Computed values

[DFT-PBEsol] Ag9CuIn2Sn4 [Cm]: calculated E_g = 0.00 eV
[DFT-r2SCAN] TaSnSi [P3212], on the lattice of TaGeSi: calculated E_g = 0.00 eV
[MACE-MPA-0 (machine-learned potential)] HfNbO4 [Pmn21] (remark: without LO-TO splitting): ω_max(Γ) = 668 cm⁻¹
[DFT-PBE] WMo6C7 [Cm], +2% biaxial strain in the (100) plane: volume = 10.7 Å³/atom
[PET-OMat-S (machine-learned potential)] Ta2Nb2WB5 [R-3m]: elastic stiffness c44 = 195.6 GPa, VRH Poisson's ratio = 0.240, speed of sound (longitudinal, polycrystalline) = 6.508 km/s, aggregate shear-wave velocity V_S = 3.808 km/s, Debye temperature from elastic constants = 549.1 K
[DFT-r2SCAN] PtCuGe2 [Pnnm]: density of states within about 0.2 eV of the Fermi energy = 0.317 states/eV per atom
[WC] SnPb2Ge3 [I-4m2]: density of states within about 0.2 eV of the Fermi energy = 0.161 states/eV per atom
[SCAN] Ta [Im-3m]: bulk modulus K = 211 GPa [experiment: bulk modulus = 200 GPa (300 K)]
[DFT-PBEsol] CsCl-type LaHg [Pm-3m]: density of states within about 0.2 eV of the Fermi energy = 1.348 states/eV per atom, avg. Fermi velocity v_F = 3.611 10⁵ m/s
[HSEsol] cadmium diiodide, sheet: calculated min. direct gap = 3.670 eV
[GLLB-SC] Sc2YInO6 [R3], +1.5% biaxial strain in the (0001) plane, other dimensions held: electron band mass = 0.55 mₑ
[SevenNet-0 (machine-learned potential)] Ge2Si3C3Sn2 [R3m]: G_H = 14.70 GPa, VRH Young's modulus = 41.81 GPa, elastic stiffness c11 = 144.7 GPa, elastic stiffness c12 = 70.08 GPa, elastic stiffness c13 = 59.04 GPa, elastic stiffness c33 = 143.1 GPa
[WC] elemental tin [Pm-3m], Pm-3m starting model (remark: doubtful): density of states within about 0.4 eV of the Fermi energy = 0.603 states/eV per atom
[Tersoff (force field)] beta-gallium mononitride, -1.5% strain applied along the [111] axis: ΔE vs. the undeformed cell = 2.570 meV atom⁻¹, uniaxial stress (tension positive) = -4.819 GPa
[DFT-PBEsol] palladium ditelluride, sheet, biaxially strained in plane by +1%: ionization energy = 5.21 eV
[PET-OMat-S (machine-learned potential)] L10 PdHg, biaxially strained by +1.5% in the (001) plane: volume = 18.2 Å³/atom [experiment: unstrained PdHg (P4/mmm): volume = 16.95 Å³/atom (diffraction)]
[DFT-PBEsol] W2GeSi3 [P2/m], [001]–[010] shear strain: +3.38%: density of states within about 0.4 eV of the Fermi energy = 0.169 states/eV per atom, ΔE vs. the undeformed cell = 7.892 meV atom⁻¹, shearing stress = 5.383 GPa
[PET-MAD-S 1.6 (machine-learned potential)] GaB3P4 [Cm]: lowest q = 0 optical phonon frequency ν_opt (minus sign if imaginary) = 131.4 cm⁻¹
[r2SCAN+rVV10] MoReTe4 [P-6m2]: net magnetization = 0.16 μ_B/atom
[PET-MAD-S 1.6 (machine-learned potential)] Zr3PtS8 [R-3m]: elastic stiffness c44 = 17.90 GPa, VRH Poisson's ratio = 0.254, speed of sound (longitudinal, polycrystalline) = 4.127 km/s, aggregate shear-wave velocity V_S = 2.371 km/s, Debye temperature from elastic constants = 276.1 K
[PET-MAD-S 1.6 (machine-learned potential)] Zr2N2O [P2_1/m], biaxially strained by -3% in the (001) plane: ΔE vs. the undeformed cell = 31.13 meV atom⁻¹, half-trace of the in-plane stress tensor (compression negative) = -13.30 GPa
[DFT-r2SCAN] alpha-aluminium trifluoride: electron band mass = 0.55 mₑ
[DFT (LDA)] GaZn [P4/mmm]: lowest q = 0 optical phonon frequency ν_opt (minus sign if imaginary) = 87.07 cm⁻¹
[PBE+D3] NaPSeTe [P3m1]: calculated E_g = 0.19 eV